Computed values

[DFT (r2SCAN)] Fe4 Mn1 V5 (P4/mmm, no. 123) (remark: doubtful): near-Fermi-level density of states (DOS, window half-width ≈ 0.2 eV) = 0.690 states/eV per atom, spin polarisation of the electronic states near the Fermi level = 29.44 %, largest on-site spin moment = 2.904 μ_B, mL (most magnetic element) = 0.043 μ_B
[vdW-DF-cx] K1 Ni2 S2 (I4/mmm, no. 139): cell volume per atom = 17.3 Å³/atom [experiment: volume = 18.44 Å³/atom (diffraction)]
[DFT-PBEsol] Co2 Ir3 W1 (C2/m, no. 12), uniaxial strain ε = -0.75% along [001]: calculated energy gap = 0.00 eV
[HSE06+D3(BJ)] C40H42 (P-1, no. 2), under an applied pressure of 1 GPa: calculated energy gap = 1.97 eV [experiment: C40H42 (P-1): optical gap = 2.47 eV (film, optical absorption onset)]
[DFT (r2SCAN)] Cu3 Nb4 (P6/mmm, no. 191): cell volume per atom = 15.2 Å³/atom
[optPBE-vdW] NiPtAuZn (P4/mmm), spins ferromagnetic: net magnetic moment μ = 0.10 Bohr magnetons per atom
[PET-MAD-S 1.6+D3(BJ) (machine-learned potential)] CuAgSiSSe2 (P21): cell volume per atom = 20.9 Å³/atom
[DFT-PBEsol] Au2 Nb3 (I4/mmm, no. 139), (001) in-plane biaxial strain of +1%: cell volume per atom = 17.4 Å³/atom [experiment: unstrained Au2 Nb3 (I4/mmm): volume = 17.34 Å³/atom (diffraction)]
[DFT (r2SCAN)] Li1 S3 Ta1 (Pnma, no. 62), (010) in-plane biaxial strain of +1%: calculated energy gap = 1.02 eV
[DFT-PBEsol] Ba2 Fe1 O6 Ru1 (P4/mmm, no. 123), ordered, space group P4/mmm, 33% unlike pairs (remark: doubtful): E − E(Fm-3m ordering) = -12.87 meV atom⁻¹
[AM05] Hg1 Pb4 S3 Se2 (I4/mmm, no. 139): conduction-band effective mass = 0.28 m_0
[HISS] Co2 Fe5 Ni1 (R3m, no. 160): calculated energy gap = 0.00 eV
[PET-OMat-S (machine-learned potential)] Al8 Ti1 (I4/mmm, no. 139): G_VRH = 13.97 GPa, E_Hill = 39.84 GPa, elastic modulus C11 = 107.6 GPa, elastic modulus C12 = 89.66 GPa, elastic modulus C13 = 64.38 GPa, elastic modulus C33 = 153.8 GPa
[HSEsol] Ba3 Bi2 Mn1 O9 (P-3m1, no. 164): calculated energy gap = 0.00 eV
[BEEF-vdW] Al6 P1 Sb5 (Pmmm, no. 47), under an applied pressure of 4.5 GPa: calculated energy gap = 0.00 eV
[GW (G₀W₀@r²SCAN)] Br6 Cr1 Cs2 Li1 (P-3m1, no. 164), parallel spins: calculated energy gap = 4.29 eV
[DFT-PBEsol] Hf3 Pt1 (Cmcm, no. 63) (remark: without LO-TO splitting): highest optical phonon frequency at Γ = 164 cm^-1
[r²SCAN+D3(BJ)] thallium(I) oxide (Tl2O) (R-3m, no. 166), uniaxial strain ε = +0.75% along [11-20]: lattice constant c = 38.27 Å, ρ_calc = 10.25 g/cm³, mean nearest-neighbor separation = 2.526 Å, minimum first-shell distance around Tl = 2.526 Å, first-shell Tl bond distance (max.) = 2.541 Å, mean lateral strain ε_lat = -0.267 % [experiment: unstrained Tl2O (rhombohedral, R-3m): density = 10.36 g/cm³; unstrained Tl2O (trigonal, R-3m): a = 3.516, c = 37.67 Å]
[DFT-PBEsol] Mn1 Na2 O8 P2 Sr1 (P-3m1, no. 164): largest on-site spin moment = 4.475 μ_B
[hybrid DFT (HSE06)] B3 N4 Sc1 (P-43m, no. 215): ρ_calc = 3.576 g/cm³, mean nearest-neighbor separation = 1.689 Å, a = 3.957 Å, mean bond length between the B site and its 4 nearest neighbours = 1.656 Å
[hybrid DFT (HSE06)] Ca2 Lu1 O6 Ru1 (C2/m, no. 12): cell volume per atom = 12.6 Å³/atom
[MACE-MPA-0 (machine-learned potential)] Ag1 S4 Sb2 (R-3m, no. 166) (remark: doubtful: it includes the strain energy of another functional's geometry): formation energy per atom = -0.14 eV atom⁻¹
[DFT-PBEsol] Cu1 Ir3 Si4 Zr2 (P-4m2, no. 115), (001) in-plane biaxial strain of +1%: cell volume per atom = 15.4 Å³/atom
[DFT (r2SCAN)] B2 Ti1 V1 (Pmc2_1, no. 26), under an applied pressure of 10 GPa: cell volume per atom = 9.4 Å³/atom
[DFT-PBEsol] MgBi2O6 (P-31m): cell volume per atom = 12.9 Å³/atom
[HSE06+D3] C10H4N2S2 (P-1): a = 3.886 Å, b-axis lattice constant = 7.516 Å, lattice constant c = 8.123 Å, ρ_calc = 1.543 g/cm³, mean nearest-neighbor separation = 1.235 Å, minimum first-shell distance around N = 1.158 Å
[WC] γ''-NbNi3 (I4/mmm): near-Fermi-level density of states (DOS, window half-width ≈ 0.2 eV) = 0.421 states/eV per atom, Fermi velocity averaged over the Fermi surface = 4.008 10⁵ m/s
[mTASK] S2 Se4 Ti1 W2 (P3m1, no. 156), uniaxial strain ε = -2.4% along [11-20]: near-Fermi-level density of states (DOS, window half-width ≈ 0.2 eV) = 0.189 states/eV per atom
[DFT (r2SCAN)] Cd1 Hg3 Pb1 Se5 (Imm2, no. 44): conduction-band effective mass = 0.12 m_0
[PET-MAD-S 1.6 (machine-learned potential)] ZnSiCl6 (R-3): compression modulus = 42 GPa
[DFT-PBEsol] Al2 Ca1 O6 Zr1 (P4/mmm, no. 123), lattice parameters set to SrAl2ZrO6 values: conduction-band effective mass = 0.61 m_0
[MACE-MPA-0 (machine-learned potential)] Al2 Co1 Ir2 Re1 Ti2 (P-4m2, no. 115): lowest optical-branch frequency at the BZ center (negative for an imaginary mode) = 109.8 cm^-1